Computed values

At the DFT-r2SCAN level, Ni3Cr5 (Cmmm) shows a formation energy of 0.29 eV per atom.
According to SevenNet-0 (machine-learned potential), Pb3Ge2Sn (I-4m2) has a formation energy of 0.19 eV per atom.
According to DFT-HSE06, InLaH6 (R-3m) has a formation energy of 0.00 eV per atom.
According to LAK, Ti2CoRuSi2 (R3m) (remark: doubtful: it includes the strain energy of another functional's geometry) has a formation energy of -0.21 eV per atom.
At the r²SCAN+rVV10 level, Ru4RhNi (P3m1) shows a formation energy of 0.07 eV per atom.
According to TM, Be2Cd3Se4Te (Imm2) has a formation energy of -0.51 eV per atom.
According to DFT-PBEsol, Pd3Ti (I4/mmm) has a formation energy of -0.63 eV per atom. When Pd3Ti (P63/mmc) is measured, the formation enthalpy is -260 kJ/mol (powder, direct synthesis calorimetry).
At the r²SCAN+rVV10 level, B2Sb4N3P3 (P3m1) (remark: doubtful: it includes the strain energy of another functional's geometry) shows a formation energy of 0.53 eV per atom.
At the DFT-r2SCAN level, CdAu6 (R-3) (remark: doubtful: it includes the strain energy of another functional's geometry) shows a formation energy of -0.03 eV per atom.
According to rVV10, C2CuN2Se2 (C2/m) has a formation energy of 0.39 eV per atom.
According to SevenNet-0 (machine-learned potential), InAg2LaO2Se2 (P4mm) has a formation energy of -1.32 eV per atom.
At the DFT-r2SCAN level, Cs2TlAlCl6 (P4/mmm) shows a formation energy of -1.68 eV per atom.
According to DFT-PBEsol, TlKIn2O2 (Cm) has a formation energy of -0.93 eV per atom.
At the MACE-MPA-0 (machine-learned potential) level, SnAg2BeTe4 (Ama2) shows a formation energy of -0.18 eV per atom.
According to LAK, Al3B3N4As2 (P3m1) (remark: doubtful: it includes the strain energy of another functional's geometry) has a formation energy of -0.47 eV per atom.
At the DFT-r2SCAN level, CrKF2Cl2 (P4/mmm) (remark: not the ground state) shows a formation energy of -2.43 eV per atom.
According to WC, Cu3W (I4/mmm) (remark: doubtful: it includes the strain energy of another functional's geometry) has a formation energy of 0.42 eV per atom.
At the r²SCAN+rVV10 level, WMoNb2V4S16 (Amm2) shows a formation energy of -1.14 eV per atom.
At the SevenNet-l3i5 (machine-learned potential) level, Ti2Sc2PSb (I4mm) shows a formation energy of -0.87 eV per atom.
At the DFT-r2SCAN level, SnZr2S6 (P-3m1) (remark: doubtful: it includes the strain energy of another functional's geometry) shows a formation energy of -1.38 eV per atom.
At the DFT-r2SCAN level, Zn2Mg2Sr (I4/mmm) shows a formation energy of -0.18 eV per atom.
According to PET-MAD-S 1.6 (machine-learned potential), Hg2SnGeBi3P (P1) has a formation energy of 0.13 eV per atom.
At the SOGGA level, NiCoLaAs2 (P4/nmm) shows a formation energy of -0.90 eV per atom.
According to DFT-HSE06, Au4S3 (I41/amd) (remark: doubtful: it includes the strain energy of another functional's geometry) has a formation energy of 0.03 eV per atom.
According to SevenNet-l3i5 (machine-learned potential), Ti3WS4Se4 (R3m) has a formation energy of -1.00 eV per atom.
At the DFT-PBEsol level, CdAu2GeS3Se (Cm) shows a formation energy of -0.21 eV per atom.
At the DFT-PBEsol level, GaIn2PAs2 (I-4m2) shows a formation energy of -0.22 eV per atom.
At the DFT-r2SCAN level, LiYTi2O6 (R3) shows a formation energy of -3.36 eV per atom.
At the DFT-r2SCAN level, In2Au3Pd2Ni2 (P1) (P1 order) shows a formation energy of -0.20 eV per atom.
At the DFT-r2SCAN level, monoclinic HfO2 (P21/c) shows a formation energy of -3.93 eV per atom. In the lab, it shows a formation enthalpy of -1113 kJ/mol (monoclinic, 298 K).
According to DFT-PBEsol, Pd2Ag6Ru (Immm) (remark: doubtful) has a formation energy of 0.21 eV per atom.
At the MS2 level, PdTe (Fm-3m) shows a formation energy of -0.33 eV per atom. Experiment gives PdTe (P63/mmc) a formation enthalpy of -39 kJ/mol (298 K).